r2SCAN+rVV10 gives Sr2EuSbBr3 in P4/mmm a mean atomic volume of 37 A^3/atom.
r2SCAN meta-GGA predicts that Zr$_{4}$Ni in No. 139 has a mean atomic volume of 20 A^3/atom.
r2SCAN+rVV10 gives CsRb2AlBi2 in Ibam a mean atomic volume of 44 A^3/atom.
r2SCAN meta-GGA predicts that Nb4In2CN in P-3m1 has a mean atomic volume of 16 A^3/atom.
r2SCAN meta-GGA gives Cu2MnSnSe2S2 in C2 a mean atomic volume of 22 A^3/atom.
r2SCAN+U gives Sr$_{3}$Mn$_{2}$O$_{6}$ in No. 139 a mean atomic volume of 13 A^3/atom.
r2SCAN meta-GGA predicts that La2Pd3AlSn4 in P-4m2 has a mean atomic volume of 23 A^3/atom.
r2SCAN meta-GGA predicts that Zr$_{2}$Rh$_{3}$In$_{2}$ in No. 166 has a mean atomic volume of 19 A^3/atom.
r2SCAN meta-GGA gives CuV(PO4)2 in P21/m a mean atomic volume of 11 A^3/atom.
r2SCAN meta-GGA gives Rh$_{6}$SiB$_{2}$ in No. 71 a mean atomic volume of 12 A^3/atom.
r2SCAN meta-GGA predicts that Ca2Pd6Sn in P-3m1 has a mean atomic volume of 19 A^3/atom.
r2SCAN meta-GGA predicts that YbBi$_{2}$S$_{4}$ in No. 62 has a mean atomic volume of 24 A^3/atom.
r2SCAN meta-GGA predicts that TaBe12 in I4/mmm has a mean atomic volume of 9 A^3/atom.
r2SCAN meta-GGA predicts that NbVWMo$_{3}$ in No. 11 has a mean atomic volume of 16 A^3/atom.
r2SCAN meta-GGA gives ScMgCu$_{4}$Ga$_{2}$ in No. 123 a mean atomic volume of 14 A^3/atom.
r2SCAN meta-GGA predicts that La$_{2}$Pd$_{3}$Ge$_{3}$ in No. 59 has a mean atomic volume of 21 A^3/atom.
r2SCAN+rVV10 gives La3Y2Sb3 in P63/mcm a mean atomic volume of 31 A^3/atom.
r2SCAN meta-GGA gives YNiRh$_{2}$Si$_{2}$ in No. 74 a mean atomic volume of 15 A^3/atom.
r2SCAN+rVV10 gives LaCoB in P4/nmm a mean atomic volume of 18 A^3/atom.
r2SCAN meta-GGA gives MgAu$_{2}$Ge in No. 11 a mean atomic volume of 18 A^3/atom.
r2SCAN+rVV10 gives Rb3CeBi2Se6 in C2/m a mean atomic volume of 32 A^3/atom.
r2SCAN meta-GGA predicts that TmYO2(CN2) in P3m1 has a mean atomic volume of 14 A^3/atom.
r2SCAN meta-GGA gives Ti$_{6}$FeZn in No. 139 a mean atomic volume of 16 A^3/atom.
In experiments on LiMgPdSn (F-43m), the volume is 16.54 Å³/atom (diffraction). r2SCAN meta-GGA gives LiMgPdSn in No. 216 a mean atomic volume of 17 A^3/atom.
r2SCAN+rVV10 gives C$_{14}$H$_{11}$NO in No. 2 a mean atomic volume of 9 A^3/atom.
r2SCAN+rVV10 predicts that CsRbPdCl$_{4}$ in No. 47 has a mean atomic volume of 34 A^3/atom.
r2SCAN meta-GGA predicts that K$_{3}$NaO(NO$_{2}$)$_{2}$ in No. 71 has a mean atomic volume of 18 A^3/atom.
r2SCAN meta-GGA predicts that NiRhIn2 in P4/mmm has a mean atomic volume of 16 A^3/atom.
r2SCAN+U+rVV10 predicts that Pb$_{3}$VCl$_{8}$ in No. 21 has a mean atomic volume of 31 A^3/atom.
r2SCAN meta-GGA gives Ca5B3N6 in Im-3m a mean atomic volume of 14 A^3/atom.
r2SCAN meta-GGA gives Co$_{3}$Al$_{3}$Si in No. 166 a mean atomic volume of 12 A^3/atom.
r2SCAN meta-GGA gives Ti$_{2}$RuGe$_{2}$ in No. 127 a mean atomic volume of 15 A^3/atom.